{"compound": "zinc-blende SiGe", "space_group": "F-43m", "system": "(110) surface, 6.0 Å film, hydrogen-capped", "method": "WC", "electron affinity [eV]": 3.3}
{"compound": "Hg2Sb2Se5S", "system": "sheet", "method": "GLLB-SC", "mean electron mass [m_e]": 0.22}
{"compound": "NbScSe2Te2", "system": "2D sheet", "method": "DFT (PBEsol)", "density of states within about 0.4 eV of the Fermi level [states/eV per atom]": 0.400}
{"compound": "hexagonal PbZr3Hf2", "space_group": "P-6m2", "method": "DFT (PBE)", "density of states within about 0.4 eV of the Fermi level [states/eV per atom]": 0.875}
{"compound": "Zr3TiSe8", "system": "sheet", "method": "hybrid DFT (HSE06)", "electron affinity [eV]": 5.2}
{"compound": "Y3In3GaAlN8", "space_group": "C222", "method": "DFT (PBEsol)", "density [g/cm³]": 6.832, "mean distance to the nearest neighbour [Å]": 2.213, "lattice constant a [Å]": 6.564, "lattice constant b [Å]": 9.170, "lattice constant c [Å]": 6.622, "mean distance from In to its 6 nearest neighbours [Å]": 2.337}
{"compound": "alpha-PbO", "space_group": "P4/nmm", "system": "sheet, 1 layer", "method": "PBE0@PBE", "calculated smallest direct gap [eV]": 4.339, "experiment": "bulk PbO (P4/nmm): smallest direct gap = 2.84 eV (300 K, optical absorption)"}
{"compound": "face-centered cubic gold (001)", "system": "t_film = 12.4 Å", "method": "DFT (PBEsol)", "surface energy [J/m2]": 1.2, "experiment": "Au (Fm-3m): mean surface energy = 1.4 J/m² (solid-vapor)"}